Computed values

With DFT (r2SCAN), we obtain for CaPd5 (P4/mmm) a calculated energy gap of 0.00 eV. Calculations on Na2GeS3 (Cmc2_1) with hybrid DFT (HSE06) yield a calculated energy gap of 3.62 eV. With hybrid DFT (HSE06), we obtain for LaCsTe2 (R-3m) a calculated energy gap of 2.21 eV. With hybrid DFT (HSE06), we obtain for PaCsO3 (Cmmm) a calculated energy gap of 4.85 eV. With GW (G0W0 from r2SCAN), we obtain for 2H-SiC (P6_3mc) (start: r²SCAN) a calculated energy gap of 3.51 eV. Measurements on it find a band gap of 3.33 eV (optical). Calculations on Li4SiS4 (Pnma) with hybrid DFT (HSE06) yield a calculated energy gap of 4.37 eV. With r2SCAN+D4, we obtain for 2H-CdI2 (P-3m1) a calculated energy gap of 2.80 eV. When it is measured, the band gap is 3.48 eV (an indirect gap, at 77 K, by optical absorption, on a single crystal). Calculations on La2NH (R-3m) with DFT (r2SCAN) yield a calculated energy gap of 0.00 eV. Calculations on TiYKO4 (Pnma) with DD-r2SCANH with spin-orbit coupling yield a calculated energy gap of 7.22 eV. With DFT (r2SCAN), we obtain for LaThAl6 (P-6m2) a calculated energy gap of 0.00 eV. With hybrid DFT (HSE06), we obtain for BaNaAs (P4/nmm) a calculated energy gap of 1.02 eV. With an optimally tuned hybrid with spin-orbit coupling, we obtain for CaOHI (Pnma) a calculated energy gap of 6.01 eV.